First-principles data

rev-vdW-DF2 gives strontium tin fluoride (SrSnF₆) (space group P3̄1c) a mass per unit volume of 3.86 g/cm³ and an E_compound − E_competing phases of 17 meV per atom.

GGA-PBEsol predicts that USi3 (space group Pm-3m) has a heat of formation of -0.44 eV/atom. When USi3 (Pm-3m) is measured, the formation enthalpy is -31.2 kcal/mol (298 K).

r²SCAN predicts that a (0001)-oriented Nb₉As₄S₈ surface (space group P6̄2m) has a surface energy of 0.27 J m⁻².

r²SCAN+rVV10 gives lanthanum rhodium telluride (La₄RhTe₃) (space group P2/c) a mass per unit volume of 6.62 g/cm³, an E_compound − E_competing phases of 31 meV per atom, an E_coh of 5.33 eV/atom and a density of states at the Fermi level of 0.58 per eV per atom.

r²SCAN gives nickel copper tin antimonide (Ni₂Cu₅Sn₆Sb₂) (space group P3̄m1) an incompressibility of 91 GPa.

HSE gives magnesium zinc oxide (Mg₂ZnO₃) (space group C2/m) a calculated VBM–CBM gap of 4.95 eV.

r²SCAN+U gives CuMnO3 (space group P-1) a max. atomic moment of 2.60 Bohr magnetons, a magnetization of 0.48 T and a lowest energy among non-FM spin configurations, referenced to FM of -56 meV per magnetic atom.

r²SCAN gives FeGaSiO₅ (space group Pnma) an incompressibility of 149 GPa.

r²SCAN+rVV10 predicts that MnP-type PtGe has a mean atomic volume of 16.2 Å³ per atom. Experiment gives PtGe (Pnma) a volume of 16.14 Å³/atom (diffraction).

r²SCAN+rVV10 gives CaY7Si8Te24 (space group R3) a mass per unit volume of 5.00 g/cm³, an E_compound − E_competing phases of 27 meV per atom, an E_coh of 4.15 eV/atom and a density of states at the Fermi level of 0.31 per eV per atom.

r²SCAN gives B₆N₅ (space group C2/m) a mass per unit volume of 2.10 g/cm³, an E_compound − E_competing phases of 118 meV per atom, an E_coh of 6.69 eV/atom and a density of states at the Fermi level of 0.03 per eV per atom.

r²SCAN predicts that Ta₄Rh₉Pt₇ intermetallic (space group P4/mmm) has a mass per unit volume of 16.90 g/cm³, an E_compound − E_competing phases of 24 meV per atom, an E_coh of 6.61 eV/atom and a density of states at the Fermi level of 0.83 per eV per atom.

HSE predicts that Ge₃Si₉N₁₆ (space group P6̄) has a calculated VBM–CBM gap of 5.26 eV.

the study of doping limits (r²SCAN, against HSE06's band edges) predicts that magnesium gallium nitride (Mg₃Ga₃N₅) (space group R3m) has a p-type pinning energy relative to the VBM of 1.50 eV, an n-type doping limit below the conduction band minimum of 0.91 eV and a minimum of the electron and hole doping limits of 0.91 eV.

r²SCAN gives beta-Ca2SiO4 (space group P21/c) a mean atomic volume of 12.2 Å³ per atom. In the lab, Ca2SiO4 (P21/c) shows a volume of 12.38 Å³/atom (diffraction).

r²SCAN gives zirconium tin oxide (ZrSnO₃) (space group R3̄) a net magnetic moment μ of 0.00 μB/atom.

HSE06+D3 predicts that GeSi₉ (space group R3̄m) has a calculated min. direct gap of 1.87 eV, a calculated band gap including spin-orbit coupling of 0.69 eV, a mass per unit volume of 2.73 g/cm³ and an E_compound − E_competing phases of 6 meV per atom.

the RPA on parting layers (on PBEsol's orbitals, with r²SCAN+rVV10's spacing and relaxation) gives WO(P₂O₇) (space group C2/m) an ACFDT-RPA exfoliation energy E_exf of 12.3 meV Å⁻².

HSE predicts that yttrium zirconium oxide (Y₂Zr₄O₁₁) (space group Cm) has a calculated VBM–CBM gap of 5.62 eV.

r²SCAN+rVV10 gives potassium strontium nitride (KSr₃N₆) (space group P4/nmm) an incompressibility of 34 GPa.

r²SCAN gives NiGeTe (space group P2₁3) a mass per unit volume of 7.72 g/cm³, an E_compound − E_competing phases of 86 meV per atom, an E_coh of 3.72 eV/atom and a density of states at the Fermi level of 0.27 per eV per atom.

GGA-PBEsol predicts that AlO(OH) (space group C2/m) has a net magnetic moment μ of 0.00 μB/atom.

r²SCAN predicts that rubidium gadolinium scandium oxide (Rb₃GdSc₂O₆) (space group P6₃22) has a modulus of elasticity in shear of 55 GPa and an E-modulus of 139 GPa.

r²SCAN gives KSrHfTaN₄ (space group P4/nmm) an incompressibility of 96 GPa.

r²SCAN predicts that a (114̄)-oriented Na₁₅Mg₄Al₇Sn₄O₃₀ surface (space group C2) (remark: may be polar) has a surface energy of 1.37 J m⁻².

r²SCAN gives a (111)-oriented LiAl₁₆Te₈S₁₆ surface (space group Cm) (remark: perhaps lowered by a distortion) a surface energy of 0.48 J m⁻².

r²SCAN+rVV10 predicts that BaBi2Te2O12 (space group P-3) has a modulus of elasticity in shear of 17 GPa and an E-modulus of 46 GPa.

r²SCAN gives B2 VRu (space group Pm-3m) (no spin) a heat of formation of -0.28 eV/atom.

r²SCAN predicts that WTeSe (space group Pnnm) has a modulus of elasticity in shear of 23 GPa and an E-modulus of 56 GPa.

HSEsol predicts that Ag16In16PSe15S15At (space group P1) has a mean atomic volume of 25.7 Å³ per atom.

r²SCAN+U+rVV10 predicts that cesium copper oxide (CsCu₅O₃) (space group P3̄m1) has a heat of formation of -0.74 eV/atom.

HSE06+D3 gives tin iodide (SnI₂) (space group P3̄m1) a net magnetic moment μ of 0.00 μB/atom.